PbSi5Ge4C2 [Cm], +0.5% biaxial strain in the (001) plane
functional: r2SCAN meta-GGA
density of states within about 0.4 eV of the Fermi energy: 0.088 states/eV per atom
E(ε) − E(0): 0.572 meV/atom
avg. in-plane stress (+ = tension): 1.041 GPa

tetragonal PbBi₂Te₄ [I4̄m2]
functional: GGA-PBE
mass density: 7.247 g cm⁻³
average nearest-neighbor distance: 3.145 Å
lattice parameter a: 6.383 Å
lattice constant c: 12.77 Å
average Pb-site bond length (6 nearest neighbors): 3.216 Å
experiment: PbBi2Te4 (trigonal, R-3m): density = 7.93 g/cm³ (X-ray density)

tetragonal Ga₄NPAs₂ [P4̄2m], P = 2 GPa
functional: SevenNet-0 (machine-learned potential)
atomic volume: 19 Å^3/atom

ScAlN2 [Fd-3m]
functional: SevenNet-0 (machine-learned potential)
atomic volume: 10 Å^3/atom

tetragonal NbRuCoAl [P4mm]
functional: SevenNet-0 (machine-learned potential)
remark: doubtful: it relaxed to a cell whose proportions differ from the given one's by over 8%
modulus of rigidity (Hill average): 35.34 GPa
VRH Young's modulus: 100.4 GPa
stiffness matrix element C11: 249.1 GPa
stiffness matrix element C12: 179.8 GPa
stiffness matrix element C13: 198.9 GPa
stiffness matrix element C33: 254.7 GPa

tetragonal VTaC₂ [P4/mmm]
functional: PW91
remark: without LO-TO splitting
highest Γ-point phonon frequency: 676 cm⁻¹

monoclinic Pd₂GeSi [Pm]
functional: PET-OMat-S (machine-learned potential)
modulus of rigidity (Hill average): 40.60 GPa
VRH Young's modulus: 110.2 GPa

Tl5CrO4 [Pmmn]
functional: PBE+U
maximum site-projected spin moment: 2.010 Bohr magnetons

alpha-Mg, under biaxial strain of -1.6% in the (112̄0) plane
functional: GGA-PBEsol
atomic volume: 22 Å^3/atom
experiment: unstrained Mg (P63/mmc): volume = 23.79 Å³/atom (diffraction)

trigonal Mg₂STe [P3m1]
functional: GGA-PBEsol
atomic volume: 27 Å^3/atom

rhombohedral MnSe [R3̄m], (112̄0) biaxial strain, ε_∥ = +2%, ε_⊥ = 0
functional: HSEsol
maximum site-projected spin moment: 4.426 Bohr magnetons

cubic Zn₃Bi₂ [Pn3̄m], P = 6 GPa
functional: PW91
atomic volume: 25 Å^3/atom